Calculated properties

When GeTe (Fm-3m) is measured, the volume is 27.16 Å³/atom (diffraction). Within r2SCAN+rVV10, α-GeTe (R3m) is found to have a volume of 27.3 Å^3/atom.